Calculated properties

| Formula | Symmetry | System | Functional | V/N [Å³ per atom] | experiment |
|---|---|---|---|---|---|
| HfNbTi₂O₈ | No. 65 | - | r²SCAN | 11 | - |
| Ni₂InSb | No. 225 | at 2 GPa | PBEsol | 15 | - |
| MgCd3Sn4O8 | P3m1 | - | PBEsol | 16 | - |
| geikielite (magnesium titanate) | - | at 5 GPa | PBEsol | 10 | MgTiO3 (R-3) at ambient pressure: volume 10.26 Å³/atom (diffraction) |
| TiNbRu4Al2 | P4/mmm | - | vdW-DF | 15 | - |
| EuPdSb | Pnma | - | PBE+U | 25 | - |
| Ta6WB7 | C2/m | - | r²SCAN | 12 | - |
| tetragonal bismuth oxyiodide | - | - | PBE+D3(BJ) | 24 | volume 24.16 Å³/atom (diffraction) |
| Na₂NbAsO₆ | No. 155 | - | MACE-MPA-0+D3(BJ) (machine-learned potential) | 14 | - |
| InNbO2S2 | P21 | +0.8% biaxial strain in the (001) plane | PBEsol | 16 | - |
| Zr₂RuPtNi₂Si₄ | No. 21 | - | PET-OMat-S (machine-learned potential) | 15 | - |
| Cd2ZnTe3 | I-4m2 | -2% biaxial strain in the (001) plane | PBE | 33 | - |